Simulation summary

SevenNet-0 (machine-learned potential) gives Ba3In2O5Se [P4/mmm] (remark: without LO-TO splitting) a highest zone-center phonon frequency of 625 cm⁻¹.
GGA-PBEsol gives TiMo2AlC2 MAX phase (remark: without LO-TO splitting) a highest zone-center phonon frequency of 727 cm⁻¹. As measured, TiMo2AlC2 (P63/mmc) has a highest zone-centre phonon of 704.2 cm⁻¹ (powder, Raman).